Sr3Ge2B6O16 (P-1): theory against experiment

Volume. Calculations give 10.79 Å³/atom with r2SCAN+rVV10 and 10.94 Å³/atom with r²SCAN. Measurements give 10.87 Å³/atom (293 K, diffraction).